Simulation summary

Crystal & Space group & System & Functional & Remark & Highest optical phonon frequency at Γ [1/cm] & measured \\
\hline
monoclinic O6Pb2SnZr & Pm & - & GGA-PBEsol & without LO-TO splitting & 713 & - \\
tetragonal CdGaOY2 & P4/mmm & - & MACE-MPA-0 (machine-learned potential) & without LO-TO splitting & 341 & - \\
tetragonal CdO4Rb2Ti & I-4 & - & r2SCAN+D3(BJ) & without LO-TO splitting & 774 & - \\
orthorhombic Au3Nb & Pmmn & - & HSE & without LO-TO splitting & 184 & - \\
cubic CoRhTiZn & F-43m & - & SevenNet-0 (machine-learned potential) & without LO-TO splitting & 183 & - \\
2H-SZn & - & ε_biax = -3% in the (11-20) plane & GGA-PBEsol & without LO-TO splitting & 359 & unstrained SZn (F-43m): highest zone-centre phonon 278 cm⁻¹ (at 16 K, by Raman scattering) \\
rhombohedral Co2Lu4NiZn & R-3m & - & SevenNet-l3i5 (machine-learned potential) & without LO-TO splitting & 148 & - \\
tetragonal CoGa3Ni2 & P4/mmm & - & GGA-PBEsol & without LO-TO splitting & 238 & - \\
Ti3MoRu2 & P-3m1 & - & MACE-MPA-0 (machine-learned potential) & without LO-TO splitting & 251 & - \\
hexagonal Al3Pt2U & P6/mmm & - & HSE & not the ground state; doubtful; without LO-TO splitting & 449 & - \\
tetragonal HgPbS2 & P4/mmm & - & BEEF-vdW & without LO-TO splitting & 164 & - \\
Ge3Si & P21/m & -1% biaxial strain in the (001) plane & r²SCAN & without LO-TO splitting & 485 & - \\
trigonal HfMn3Zn8 & P3m1 & - & MACE-MPA-0 (machine-learned potential) & without LO-TO splitting & 305 & - \\
tetragonal CaPbTe2 & P4/mmm & - & GGA-PBEsol & without LO-TO splitting & 155 & - \\
Sr4PBr5 & C2/m & - & PET-MAD-S 1.6 (machine-learned potential) & without LO-TO splitting & 245 & - \\
triclinic F5GaMg & P-1 & - & GGA-PBEsol & doubtful; without LO-TO splitting & 888 & - \\
tetragonal Ga4Ni8ScTi2Zr & I4/mmm & - & PET-OMat-S (machine-learned potential) & without LO-TO splitting & 267 & - \\
monoclinic Ba2Cl2O2Zn & C2/m & - & SevenNet-l3i5 (machine-learned potential) & without LO-TO splitting & 706 & - \\
rhombohedral GaNiRu2Zr4 & R-3m & - & SevenNet-0 (machine-learned potential) & without LO-TO splitting & 170 & - \\
orthorhombic AuCa2Pt & Amm2 & [100] axis strained uniaxially by +2.4% & CHGNet 0.3.0 (machine-learned potential) & without LO-TO splitting & 155 & - \\
MgCdZnHgTe4 & Pmm2 & - & r²SCAN & without LO-TO splitting & 275 & - \\
tetragonal F2Xe & I4/mmm & at 2 gigapascals & MACE-MPA-0+D3(BJ) (machine-learned potential) & without LO-TO splitting & 457 & - \\
α-Na2O4U & - & [010]–[100] shear strain: +4.5% & GGA-PBEsol & without LO-TO splitting & 749 & - \\
rhombohedral GeMnO3 & R32 & - & SevenNet-l3i5 (machine-learned potential) & not the ground state; without LO-TO splitting & 668 & - \\
orthorhombic Cu3FePd3Pt & Pmm2 & - & EAM (force field) & without LO-TO splitting & 241 & - \\
cubic Ba6O8Sn & Fm-3m & - & GGA-PBEsol & without LO-TO splitting & 458 & - \\
triclinic C16H22Br6F2As2Sn & P-1 & - & rVV10 & without LO-TO splitting & 3127 & - \\
tetragonal CuInOTe & P4/nmm & - & SevenNet-l3i5 (machine-learned potential) & without LO-TO splitting & 461 & - \\
tetragonal BiCdSc & P4/nmm & - & vdW-DF2 & without LO-TO splitting & 184 & - \\
NaCl-type AsYb & - & - & GGA-PBEsol & without LO-TO splitting & 174 & - \\
orthorhombic BaMg5Ni2 & Immm & - & MACE-MPA-0 (machine-learned potential) & without LO-TO splitting & 289 & - \\
tetragonal Ag2BaSiSn & I4mm & - & PET-OMat-S (machine-learned potential) & without LO-TO splitting & 240 & - \\